With r²SCAN+U, we obtain for Mn6Ti5Ge7O30 (space group P-1, triclinic) a shear modulus of 60 GPa and a Young's modulus of 157 GPa.
Calculations on zero-dimensional perovskite Cs4SnBr6 with r²SCAN yield a shear modulus of 7 GPa and a Young's modulus of 17 GPa.
Calculations on Tl2PtI6 (space group P2_1/c, monoclinic) with r²SCAN+rVV10 yield a shear modulus of 7 GPa and a Young's modulus of 18 GPa.
With r²SCAN, we obtain for La3S4 (space group I-43d, cubic) a shear modulus of 26 GPa and a Young's modulus of 71 GPa.
With r²SCAN, we obtain for LiFeAs (space group P4/nmm) a shear modulus of 36 GPa and a Young's modulus of 87 GPa.
With r²SCAN, we obtain for Na2Cr3Hf4Si3O24 (space group P-1, triclinic) a shear modulus of 30 GPa and a Young's modulus of 74 GPa.
Calculations on Rb3CuO2 (space group P21/c) with r²SCAN+U yield a shear modulus of 10 GPa and a Young's modulus of 28 GPa.
With r²SCAN+U, we obtain for K2Cu3(SeO3)4 (space group P-1, triclinic) a shear modulus of 18 GPa and a Young's modulus of 44 GPa.
Calculations on Ba2SrMgTe2S3 (space group P2_1/m, monoclinic) with r²SCAN+rVV10 yield a shear modulus of 17 GPa and a Young's modulus of 43 GPa.
Calculations on PdAl3O6H2 (space group P-3m1, trigonal) with r²SCAN yield a shear modulus of 89 GPa and a Young's modulus of 234 GPa.
With r²SCAN, we obtain for Mo4Ga3Al17 (space group R32, rhombohedral) a shear modulus of 94 GPa and a Young's modulus of 227 GPa.
Calculations on MgNi3O7 (space group P63) with r²SCAN yield a shear modulus of 44 GPa and a Young's modulus of 118 GPa.
With r²SCAN, we obtain for Hf2Ti3GeO12 (space group Cmm2) a shear modulus of 117 GPa and a Young's modulus of 300 GPa.
With r²SCAN+rVV10, we obtain for BiNOF6 (space group Pa-3, cubic) a shear modulus of 12 GPa and a Young's modulus of 31 GPa.
With r²SCAN, we obtain for monoclinic Cu6Sn5 a shear modulus of 42 GPa and a Young's modulus of 110 GPa. In the lab, Cu6Sn5 (C2/c) shows a shear modulus of 32.68 GPa (293 K, from Young's modulus and Poisson's ratio measured in compression) and a Young's modulus of 85.56 GPa (293 K, static compression test).
Calculations on TaOI3 (space group P2_1/m, monoclinic) with r²SCAN+rVV10 yield a shear modulus of 13 GPa and a Young's modulus of 34 GPa.